First-principles data

r2SCAN predicts that ordered MgS0.25Se0.75 (Pm-3m, #221) (-1% [001] uniaxial strain) has a calculated density of 3.882 g/cm³, a ⟨dNN⟩ of 2.673 Å, a minimum distance from Mg to its nearest neighbors of 2.673 Å, a maximum distance from Mg to its first-shell neighbors of 2.706 Å and a mean transverse normal strain of 0.236 %.
HSEsol gives NiAu (P4/nmm, #129) (P = 8 GPa) (remark: doubtful: the cells may be in different spin or electronic states, so their differences needn't come from the stated change) a magnetization M of 0.38 μB/atom.
r²SCAN+SOC gives HfMoB2 (Amm2, #38) (using the TaMoB2 cell parameters) a mean density of states in a window of roughly ±0.2 eV centred on EF of 0.137 states/eV per atom.
r2SCAN gives ZnSe (P42/mnm) a volume per atom of 23.9 Å3/atom. In the lab, ZnSe (F-43m) shows a volume of 22.76 Å³/atom (diffraction).
PBEsol+D3(BJ) gives Li2LaInO4 (I-42m, #121) an ε∞ (isotropic average) of 4.361, a direction-averaged n(0) of 2.088 and an optical anisotropy Δn (ne − no) of 0.019.
PBEsol gives Al3BP3Sb (Amm2, #38) (remark: doubtful) an ε∞ (isotropic average) of 10.12, an isotropic average of the lattice thermal conductivity tensor at 300 K of 43.35 W m⁻¹ K⁻¹, a mean κ_lat of the monoisotopic crystal at T = 300 K of 44.26 W m⁻¹ K⁻¹ and a direction-averaged n(0) of 3.181.
PBEsol gives TiPdIrAu (I-4m2, #119) (remark: without LO-TO splitting) a highest optical phonon frequency at Γ of 220 cm-1.
MS-B86bl predicts that V3Au5 (Amm2, #38) has a mean density of states in a window of roughly ±0.2 eV centred on EF of 0.727 states/eV per atom, a spin polarization near the Fermi level of 24.42 % and a largest on-site spin moment of 2.037 Bohr magnetons.
r2SCAN predicts that ordered Al0.25Ga0.75O (C2, #5) has a static dielectric constant of 15.8.
PET-MAD-S 1.6 (machine-learned potential) gives Mg2CuSn (P4/mmm, #123) (remark: without LO-TO splitting) a highest optical phonon frequency at Γ of 255 cm-1.
HSE06 predicts that CaMg2P2O8 (P-3, #147) (using the SrMg2P2O8 cell parameters) has a computed smallest direct gap of 6.528 eV.
HSE06 predicts that Zn2GaBiO6 (R3, #146) has a heat of formation of -1.30 eV per atom.
r2SCAN gives PbSi4C5 (I-4) a heat of formation of 0.05 eV per atom.
PBEsol predicts that Na2CdZnP2 (P-6m2, #187) has a volume per atom of 21.2 Å3/atom.
r2SCAN predicts that H4NF (P-43m, #215) has a lowest q = 0 optical phonon frequency ν_opt (minus sign if imaginary) of 239.4 cm-1.
HSE06 gives Al5Ge (Cmmm) (remark: doubtful: it includes the strain energy of another functional's geometry) a heat of formation of 0.09 eV per atom.
r2SCAN predicts that CsNa2H2F (Immm) has a length of lattice vector a of 4.146 Å, a b lattice parameter of 4.580 Å, a lattice parameter c of 11.75 Å, a calculated density of 2.975 g/cm³, a ⟨dNN⟩ of 2.391 Å and an average distance d_avg from Na to the 5 nearest atoms of 2.298 Å.
r2SCAN gives TaIrRhNi (Pmmm, #47) (using the HfIrRhNi cell parameters) a magnetization M of 0.17 μB/atom.
LDA gives MgB2GeO6 (R-3, #148) a lowest q = 0 optical phonon frequency ν_opt (minus sign if imaginary) of 266.6 cm-1.
HSE06 predicts that 15R-SiC has a volume per atom of 10.3 Å3/atom. In the lab, SiC (P3m1) shows a volume of 10.34 Å³/atom (diffraction).
PET-OMat-S (machine-learned potential) predicts that kesterite-type Cu2ZnGeS4 has a volume per atom of 19.0 Å3/atom.
LDA predicts that ScSbS2 (P1, #1) has an average electron effective mass of 0.52 m0.
GFN1-xTB (tight binding) predicts that AlB4N5 (I-4m2, #119) (remark: doubtful) has a mh* (harmonic average over directions) of 1.672 m0.
r2SCAN gives RbAlPH (P63mc) a length of lattice vector a of 3.970 Å, a lattice parameter c of 12.75 Å, a calculated density of 2.756 g/cm³ and a ⟨dNN⟩ of 2.105 Å.